Computed values

ordered Cd0.5Zn0.5Te (P3m1), +3% biaxial strain in the (0001) plane
functional: bond-order (force field)
remark: without LO-TO splitting
maximum zone-center phonon frequency (no LO-TO splitting): 218 cm^-1

rocksalt GeS (Fm-3m)
functional: rev-vdW-DF2
G_Hill: 48.00 GPa
modulus of elasticity (Hill average): 115.3 GPa
C11: 173.7 GPa
C12: 9.46 GPa
C44: 32.98 GPa
Poisson's ratio (Hill): 0.201

MnP-type FeP
functional: DFT-LDA
largest atomic spin magnetic moment: 0.611 μB
experiment: ordered moment 0.37 μB (MnP-type orthorhombic, helimagnetic, for Fe, neutron diffraction)

Fe1 Ru1 S4 (P2/m), +1% biaxial strain in the (010) plane
functional: DFT (PBEsol)
remark: without LO-TO splitting
maximum zone-center phonon frequency (no LO-TO splitting): 467 cm^-1

Mo1 N1 Ti1 (P2_1/c)
functional: DFT (PBE)
ΔE_f: -0.96 eV per atom

Ag2 H6 Li1 (P321)
functional: DFT (PBEsol)
mean atomic volume: 8.9 Å³/atom

ordered Na0.5Li0.5Cl0.5I0.5 (R3m), at 2 GPa
functional: HSE06@PBE
calculated band gap: 4.24 eV

Mg6 O12 S1 W1 (R-3)
functional: r2SCAN meta-GGA
mean atomic volume: 10.1 Å³/atom

SnGe2Se3 (Cm), -1.6% biaxial strain in the (001) plane
functional: DFT (PBE)
maximum first-shell Se–neighbour separation r_max: 3.254 Å
ε_zz (z normal to the (001) plane): 1.887 %

Co1 Rh1 Ru1 Ta1 (Pmmm)
functional: DFT (PBE)
softest optical mode frequency at q = 0 (negative if unstable): 127.5 cm^-1

Ge2 Nb1 Sb1 (P3m1)
functional: r²SCAN+rVV10
remark: doubtful: it includes the strain energy of another functional's geometry
ΔE_f: 0.28 eV per atom

ordered Hf0.5Zr0.5O2 (P-4m2), +1.5% biaxial strain in the (001) plane
functional: DFT (PBEsol)
static k value: 151.6
experiment: Hf0.5Zr0.5O2 (ferroelectric orthorhombic, Pca21): static permittivity 40 (film, 10 nm, C-V measurement)

3C-GeC
functional: DFT (PBE)
mean atomic volume: 12.2 Å³/atom

RuCu3Al8 (C222), +2% biaxial strain in the (010) plane
functional: PET-MAD-S 1.6 (machine-learned potential)
mean atomic volume: 15.2 Å³/atom

ordered Sn0.25Si0.75O2 (C2), +3% uniaxial strain along [010]
functional: DFT (PBEsol)
remark: doubtful
hole effective mass (harmonic mean over directions): 5.091 m₀

ordered Ge0.25Si0.75 (P2/m)
functional: r2SCAN meta-GGA
transverse wave speed c_T in a polycrystalline solid: 4.590 km/s
Θ_D (elastic): 549.5 K

rutile SnO2 (P42/mnm), +2% biaxial strain in the (001) plane, other dimensions held
functional: WC
calculated band gap: 0.24 eV
experiment: unstrained SnO2 (P42/mnm): band gap 3.54 eV

Sc3In2N5 (I4/mmm)
functional: DFT (PBE)
Θ_D (elastic): 641.2 K

chalcopyrite ZnGeAs2 (I-42d)
functional: DFT (PBEsol)
mean atomic volume: 22.4 Å³/atom
experiment: volume 22.40 Å³/atom (diffraction)

Bi2 Hg3 (Pn-3m)
functional: DFT (PBEsol)
ΔE_f: 0.23 eV per atom

I2 Mg1, atomically thin sheet, +1.6% uniaxial strain in its plane, at right angles to a shortest lattice vector, other dimensions held
functional: HSE06@PBE
calculated direct band gap: 5.045 eV

ordered Zr0.5Ti0.5O2 (C2/m)
functional: HSE06 hybrid DFT
calculated band gap: 4.34 eV
experiment: Zr0.5Ti0.5O2 (alloy, Pbcn): band gap 3.65 eV (diffuse reflectance at room temperature)

ordered Hf0.25Zr0.75N (P-3m1), P-3m1 order with 12% unlike pairs
functional: PW91
remark: doubtful: it includes the strain energy of another functional's geometry
energy relative to the ordered P-6m2 structure: 0.678 meV per atom

ordered Sn0.1Ge0.7Si0.2 (R3m)
functional: PET-MAD-S 1.6 (machine-learned potential)
G_Hill: 37.08 GPa
modulus of elasticity (Hill average): 93.01 GPa
C11: 116.4 GPa
C12: 39.50 GPa
C13: 31.75 GPa
C33: 128.8 GPa